First-principles data

Within r2SCAN+rVV10, Bi4GeTe7 (P-3m1) is found to have a volume of 33.5 Å³ per atom.
Within DFT-PBEsol, NbVInC (P-3m1) is found to have a volume of 14.3 Å³ per atom.
W5Si3 (I4/mcm) was studied in DFT-r2SCAN, where its volume equals 14.3 Å³ per atom.
Within DFT-r2SCAN, rammelsbergite (NiAs2) is found to have a volume of 16.3 Å³ per atom. As measured, it has a volume of 16.29 Å³/atom (diffraction).
MgTaN2 (R-3m) was studied in DFT-r2SCAN, where its volume equals 10.4 Å³ per atom.
BaMo3O10 (P21/c) was studied in r2SCANh, where its volume equals 13.8 Å³ per atom.
Within r2SCAN+rVV10, BaAgBiSe3 (P21/m) is found to have a volume of 28.6 Å³ per atom.
Ti3SnO8 (P2/m) was studied in r2SCANh, where its volume equals 10.7 Å³ per atom.
Within r2SCAN+rVV10, zircon-type ScVO4 (I41/amd) is found to have a volume of 11.6 Å³ per atom. In the lab, ScVO4 (I41/amd) shows a volume of 11.72 Å³/atom (diffraction).
Within r2SCAN0, LiLuF4 (I41/a) is found to have a volume of 11.3 Å³ per atom.
ZnInPSe (R3m) was studied in r2SCAN+rVV10, where its volume equals 24.1 Å³ per atom.
Within DFT-r2SCAN, TiCoGa5 (P4/mmm) is found to have a volume of 14.9 Å³ per atom.
Within DFT-HSE06, AgClF (P21/c) is found to have a volume of 27.2 Å³ per atom.
Within r2SCAN+U, Na2FeAlSi4O12 (C2) is found to have a volume of 10.4 Å³ per atom.
Within DFT-r2SCAN, AcCuOS (P4/nmm) is found to have a volume of 18.2 Å³ per atom.
Within DFT-PBEsol, Sc3RhSi3 (Pnma) is found to have a volume of 16.7 Å³ per atom.
TlTaTeO6 (P312) was studied in DFT-r2SCAN, where its volume equals 16.7 Å³ per atom.
HfNb3C4 (Pm-3m) was studied in DFT-r2SCAN, where its volume equals 11.5 Å³ per atom.
Sr2Au3Bi (Pmmn) was studied in DFT-r2SCAN, where its volume equals 27.6 Å³ per atom.
Within DFT-r2SCAN, Ba3NiO4 (R-3c) is found to have a volume of 18.4 Å³ per atom.
Within r2SCAN+rVV10, MgPd3As (Pnma) is found to have a volume of 16.1 Å³ per atom.
Within r2SCAN+rVV10, SnSbSe3 (R3m) is found to have a volume of 26.4 Å³ per atom.
Within r2SCAN+rVV10, CsZnBr3 (C2/m) is found to have a volume of 34.4 Å³ per atom.
Within r2SCAN+rVV10, Ca3Bi2O (Cmcm) is found to have a volume of 26.3 Å³ per atom.
Within r2SCAN+D4, 1T-TiTe2 (P-3m1) is found to have a volume of 27.7 Å³ per atom. As measured, it has a volume of 26.76 Å³/atom (diffraction).
erniggliite (Tl2SnAs2S6) was studied in r2SCAN+rVV10, where its volume equals 25.2 Å³ per atom. Experimentally, it has a volume of 25.17 Å³/atom (diffraction).
Within DFT-r2SCAN, PrZnSbO (P4/nmm) is found to have a volume of 21.2 Å³ per atom.
SiTeS (P21/c) was studied in r2SCANh, where its volume equals 31.3 Å³ per atom.
FePd6 (R-3m) was studied in DFT-r2SCAN, where its volume equals 14.8 Å³ per atom.
CaHf3N4 (Pm-3m) was studied in DFT-r2SCAN, where its volume equals 12.0 Å³ per atom.
InSn2S4 (C2/m) was studied in r2SCAN+rVV10, where its volume equals 24.3 Å³ per atom.
Within DFT-r2SCAN, Cu6ZnFe2Si3S12 (I-4) is found to have a volume of 17.8 Å³ per atom.